DFT results

r²SCAN predicts that Sc$_{6}$As$_{4}$TeS in C2/m, monoclinic (-2% uniaxial strain along [001]) has a density of states within about 0.4 eV of the Fermi level of 0.341 states/eV per atom, an energy relative to the unstrained cell of 3.707 meV/atom and a uniaxial stress, positive in tension of -2.825 GPa.
PBEsol+D3(BJ) gives B3 MgSe (+1.12% shear strain between [001] and [110]) a hole mass (harmonic mean over directions) of 0.496 m_e, an energy relative to the unstrained cell of 0.217 meV/atom and a shear stress of 0.240 GPa.
TM predicts that GaB2As3 in P63mc (+0.5% biaxial strain in the (0001) plane) has a density of states within about 0.4 eV of the Fermi level of 0.079 states/eV per atom.
PET-OMat-S (machine-learned potential) gives Cd$_{4}$ZnHgSe$_{5}$Te in Cm, monoclinic (-3% uniaxial strain along [001]) an energy relative to the unstrained cell of 3.216 meV/atom and a uniaxial stress, positive in tension of -1.121 GPa.
Experiment gives YNbO4 (C2/c) a band gap of 4.4 eV (transmittance). vdW-DF3-opt2 gives tetragonal YNbO4 in I41/a a calculated smallest direct gap of 4.039 eV.
M06-SX predicts that Ga$_{4}$C$_{2}$SSe in I$\bar{4}$, tetragonal has a calculated smallest direct gap of 2.347 eV and a hole mass (harmonic mean over directions) of 0.310 m_e.
r2SCAN-L predicts that YLuAu$_{6}$ in Pmm2, orthorhombic has a density of states within about 0.2 eV of the Fermi level of 0.331 states/eV per atom.
rVV10 predicts that C$_{8}$H$_{10}$N$_{2}$ in P2$_{1}$/c, monoclinic has a hole mass (harmonic mean over directions) of 1.662 m_e.
HSE06 predicts that MnBPb in P2$_{1}$/m, monoclinic (spins up-down-up-down) has a calculated band gap of 0.00 eV.
HSE06 predicts that LiMgPtSb in F$\bar{4}$3m, cubic has a density of states within about 0.2 eV of the Fermi level of 0.077 states/eV per atom, a shear modulus (Hill average) of 33.86 GPa, a Young's modulus (Hill average) of 90.68 GPa, an elastic constant C11 of 112.8 GPa, an elastic constant C12 of 84.60 GPa and an elastic constant C44 of 59.97 GPa.
PBEsol predicts that NbMo2CrN4 in P3m1 (on the lattice of HfMo2CrN4) has a density of states within about 0.2 eV of the Fermi level of 0.547 states/eV per atom.
PBEsol predicts that Pt$_{6}$GeSi$_{2}$ in Fmmm, orthorhombic (-0.8% biaxial strain in the (001) plane) has a volume of 15.6 Å³/atom.
r²SCAN predicts that BaAl$_{2}$ZrO$_{6}$ in R32, rhombohedral has a calculated band gap of 3.51 eV.
HSE06 gives Pt$_{5}$Ag in P4/mmm, tetragonal a volume of 15.5 Å³/atom.
r²SCAN gives CdMg$_{4}$SeTe$_{4}$ in Imm2, orthorhombic a density of 4.074 g/cm³, a mean distance to the nearest neighbour of 2.718 Å, a lattice constant a of 4.524 Å, a lattice constant b of 22.61 Å, a lattice constant c of 6.369 Å and a mean distance from the Mg site to its 4 nearest neighbours of 2.766 Å.
HSE06 gives Co$_{3}$Cu$_{2}$AgSb$_{6}$ in R$\bar{3}$, rhombohedral (on the lattice of Co3AgPd2Sb6) a calculated band gap of 0.00 eV.
PBEsol gives CeIr$_{3}$B in Pm$\bar{3}$m, cubic a lattice constant a of 4.221 Å, a density of 16.06 g/cm³, a mean distance to the nearest neighbour of 2.286 Å, a shortest distance from B to its first shell of neighbours of 2.111 Å and a longest distance from B to its first shell of neighbours of 2.111 Å.
PBEsol predicts that Ti3Co3Ge2Si in P-62m (-2% uniaxial strain along [11-20]) has a lattice constant a of 6.065 Å, a lattice constant c of 3.690 Å, a density of 7.061 g/cm³, a mean distance to the nearest neighbour of 2.413 Å, a shortest distance from Co to its first shell of neighbours of 2.326 Å and a longest distance from Co to its first shell of neighbours of 2.919 Å.
r²SCAN predicts that a 2D form of Hf$_{3}$TiSe$_{8}$ has an ionization energy of 5.78 eV.
PBEsol gives Co$_{4}$Ni$_{3}$Cu in P2/m, monoclinic (-1% uniaxial strain along [010]) a longest distance from Ni to its first shell of neighbours of 2.494 Å and a mean transverse strain of 0.273 %.
HSE06 predicts that La$_{3}$Ni$_{2}$S$_{6}$ in I4/mmm, tetragonal (+1.2% biaxial strain in the (001) plane) has an energy relative to the unstrained cell of 3.725 meV/atom and a mean in-plane stress, positive in tension of 2.221 GPa.
r²SCAN predicts that Cs2LiNF6 in Fm-3m (at 6 GPa) has a mean electron effective mass of 1.87 m_e.
r2SCAN-L predicts that Mn2CoAl3 in P4/mmm has a net magnetic moment of 0.78 μB/atom.
PBEsol predicts that CaWO$_{3}$ in Imma, orthorhombic has a density of 7.618 g/cm³, a mean distance to the nearest neighbour of 2.067 Å, a lattice constant a of 5.526 Å, a lattice constant b of 7.740 Å, a lattice constant c of 5.543 Å and a mean distance from the Ca site to its 12 nearest neighbours of 2.773 Å.
WC predicts that rhombohedral LaGaO$_{3}$ (+5.4% shear strain between [0001] and [1-100]) has a mean electron effective mass of 0.48 m_e.
HSE06 gives RuPd$_{3}$Ni$_{2}$Si$_{3}$ in Amm2, orthorhombic an elastic Debye temperature of 365.2 K.
rVV10 gives CS$_{2}$ in P4$_{2}$/mnm, tetragonal (+2.25% biaxial strain in the (001) plane, other dimensions held) (remark: doubtful) a mean electron effective mass of 1.09 m_e.
r²SCAN gives Ag$_{3}$SO$_{4}$F in P$\bar{4}$3m, cubic (-3.6% biaxial strain in the (001) plane, other dimensions held) a mean electron effective mass of 0.43 m_e.
DD-RSH-CAM gives KTlI2 in R-3m (at 8 GPa) a calculated band gap of 3.56 eV.
SCAN+rVV10 predicts that Co$_{4}$Au$_{5}$ in I4/mmm, tetragonal (spins alternating (001) planes) has a net magnetic moment of 0.00 μB/atom.
MACE-MPA-0 (machine-learned potential) predicts that MnNi2In3 in P4/mmm has a volume of 16.4 Å³/atom.
r²SCAN gives FeRuPd$_{2}$ in P3m1, trigonal (remark: doubtful) a density of states within about 0.2 eV of the Fermi level of 0.938 states/eV per atom, a mean Fermi velocity of 3.464 10⁵ m/s, a spin polarisation near the Fermi level of 3.61 % and a largest spin moment on one atom of 2.813 μB.